Simulation summary

r2SCAN+rVV10 predicts that PdBaS6 (space group P4_2/m, No. 84) has a calculated band gap of 0.84 eV.

DFT (r2SCAN) gives dirubidium manganese tetrachloride (space group I4/mmm, No. 139) an atomic volume of 29.5 Å³ per atom. In experiments on it, the volume is 29.40 Å³/atom (diffraction).

DFT (PBE) predicts that NbKN2 (space group I-42d, No. 122) has a calculated minimum vertical gap between the valence and conduction bands of 2.25 eV.

DFT (r2SCAN) predicts that PtLiH2 (space group P4/mmm, No. 123) has a net spin moment of 0.00 μB per atom.

r2SCAN+U gives VRbF3 (space group R-3m, No. 166) an atomic volume of 15.8 Å³ per atom. In experiments on VRbF3 (Pm-3m), the volume is 14.63 Å³/atom (diffraction).

r2SCAN linear response, Monte Carlo predicts that chalcopyrite manganese germanium diarsenide has an AFM transition temperature T_N from linear-response J_ij of 211 K.

DFT (r2SCAN) gives Ir2Ca6Ge (space group I4/mcm, No. 140) a site magnetic moment (max.) of 0.15 Bohr magnetons, a volume magnetization μ_0M of 0.05 T, an absolute spin polarisation at the Fermi level of 3 % and a lowest energy among non-FM spin configurations, referenced to FM of 33 meV per magnetic atom.

DFT (PBE) gives zirconium oxide (space group Cmcm, No. 63) a density of 3.03 g cm⁻³, an energy relative to competing phases of 126 meV atom⁻¹ and a cohesive energy (E_coh) of 7.44 eV per atom. In the lab, ZrO2 (phase not stated) shows a density of 5.76 g/cm³ and a cohesive energy of 7.7 eV per atom (heat of atomization, solid oxide).